Computed values

| compound | space group | case | observed | theory | remark | volume [Å³ per atom] |
|---|---|---|---|---|---|---|
| monoclinic La6As2Se3S | C2 | - | - | HSEsol | - | 27 |
| tetragonal NaLi3Te2 | P-4m2 | - | - | PET-MAD-S 1.6+D3(BJ) (machine-learned potential) | - | 24 |
| cubic Ca3Al | Pm-3m | - | - | DFT-LDA | - | 30 |
| tetragonal TiNiRu5 | P4/mmm | - | - | PET-OMat-S (machine-learned potential) | - | 14 |
| BeBiO3 | R3 | - | - | DFT (PBEsol) | - | 13 |
| B19 WIr | Pmma | (001)-plane biaxial strain: +0.8% | unstrained WIr (Pmma): volume 14.78 Å³/atom (diffraction) | PET-OMat-S (machine-learned potential) | - | 15 |
| cubic Mn2CoGe | F-43m | uniaxial strain ε = -0.75% along [001] | - | CHGNet 0.3.0 (machine-learned potential) | - | 12 |
| anti-CdI2-type Ti2O | - | uniaxial strain ε = -1% along [1-100] | - | OFR2 | - | 12 |
| AlN | - | (11-20)-plane biaxial strain: -2.4% | unstrained AlN (P63mc): volume 10.43 Å³/atom (diffraction) | DFT-LDA | - | 10 |
| orthorhombic Sr2ZnO3 | Imm2 | - | - | DFT (r2SCAN) | - | 15 |
| tetragonal PtAg2 | I4/mmm | - | - | PET-MAD-S 1.6 (machine-learned potential) | - | 17 |
| monoclinic HfZr2PtS8 | C2/m | - | - | DFT (PBEsol) | - | 21 |
| orthorhombic Au3NbSe2Te2 | Cmm2 | - | - | hybrid DFT (HSE06) | - | 30 |
| tetragonal VPd2Au | P4/mmm | - | - | vdW-DF3-opt1 | - | 15 |
| La2CuOsSi6 | Amm2 | - | - | r2SCAN+SOC | - | 18 |
| tetragonal Hf2TaIn | P4/mmm | - | - | DFT (PBEsol) | - | 20 |
| tetragonal Ti2NbBi | P4/mmm | - | - | DFT-LDA | - | 18 |
| monoclinic GaAlSb2 | P21/m | - | - | PET-MAD-S 1.6+D3(BJ) (machine-learned potential) | - | 29 |
| trigonal Hf2SSeTe2 | P3m1 | - | - | HSE06+D3(BJ) | - | 25 |
| MgBe2ZnS4 | P-42m | - | - | DFT-LDA | - | 17 |
| LiTe2S | Cm | - | - | rVV10 | - | 27 |
| TaC2 | P6/mmm | - | - | PET-MAD-S 1.6 (machine-learned potential) | doubtful: it relaxed to a cell whose proportions differ from the given one's by over 8% | 9 |
| TiRu2Ge | P4/mmm | - | - | DFT-LDA | - | 13 |
| tetragonal Mg4SSe2Te | P-4m2 | uniaxial strain ε = +1.6% along [110] | - | DFT (PBEsol) | - | 27 |